Computed values

Crystal; System; Theory; Result; expt.
LaCaS2; (110) surface slab, roughly 12 Å in thickness, a {100} face of the cubic parent, outermost calcium substituted with magnesium; r²SCAN; vacuum work function 2.32 eV; -
body-centered cubic tungsten; -; r²SCAN; mean atomic volume 15.9 Å³/atom; volume = 15.85 Å³/atom (298 K, diffraction)